Q: What does HISS give for ClINa (space group P1, triclinic)?
A: The calculated minimum vertical band gap is 3.502 eV, the orientationally averaged effective hole mass (harmonic average) is 0.933 m0, the G$_{Hill}$ is 3.39 GPa, the polycrystalline Young's modulus (Hill) is 9.09 GPa, the polycrystalline Poisson's ratio ν (Hill average) is 0.341 and the polycrystalline longitudinal elastic wave velocity v$_{l}$ is 2.136 km/s.

Task: estimate the OFR2 result for AlIn$_{2}$N$_{4}$Sc (space group R$\bar{3}$m, rhombohedral) (under biaxial strain of +1.2% in the (0001) plane).
Answer: calculated minimum vertical band gap 1.764 eV

Task: estimate the evGW0@r2SCAN result for LiBaSb (space group P63/mmc).
Answer: calculated minimum vertical band gap 1.681 eV

Task: estimate the DFT-LDA result for ceria (CeO$_{2}$) (space group Fm$\bar{3}$m, cubic) (under biaxial strain of +2% in the (001) plane).
Answer: calculated minimum vertical band gap 1.814 eV
Measurements on unstrained CeO2 (cubic fluorite, Fm-3m) find a smallest direct gap of 3.27 eV (powder, UV-vis absorption).

Task: estimate the r²SCAN result for BaHf$_{3}$O$_{9}$Sr$_{2}$ (space group P4/mmm, tetragonal).
Answer: calculated minimum vertical band gap 4.494 eV

Task: estimate the revPBE0+SOC result for Sn2Ge3SeTe4 (space group R3m) (-0.8% biaxial strain in the (11-20) plane).
Answer: calculated minimum vertical band gap 0.928 eV

Task: estimate the r²SCAN result for InN$_{2}$Sc (space group P3m1, trigonal) (uniaxial [1$\bar{1}$00] strain of -1.5%).
Answer: calculated minimum vertical band gap 1.744 eV

Q: What does HSE give for CdMgTe$_{2}$ (space group P$\bar{4}$m2, tetragonal) (under biaxial strain of +2.4% in the (001) plane, other dimensions fixed)?
A: The calculated minimum vertical band gap is 2.097 eV, the strain energy per atom is 9.155 meV atom⁻¹ and the mean in-plane stress (negative in compression) is 1.810 GPa.

Task: estimate the HSE result for Br$_{2}$I$_{4}$K$_{2}$NaRh (space group C2/m, monoclinic).
Answer: calculated minimum vertical band gap 2.478 eV

Task: estimate the LAK result for F$_{6}$LiRbZr (space group P312, trigonal).
Answer: calculated minimum vertical band gap 7.660 eV

Task: estimate the HSE result for LaOBr (space group P4/nmm) (remark: doubtful: it relaxed to a cell whose proportions differ from the given one's by over 8%).
Answer: calculated minimum vertical band gap 5.490 eV
In the lab, it shows an optical gap of 5.35 eV (powder, diffuse reflectance edge).

Q: What does r²SCAN give for Cd2Be4SOTe4 (space group C2)?
A: The calculated minimum vertical band gap is 1.187 eV.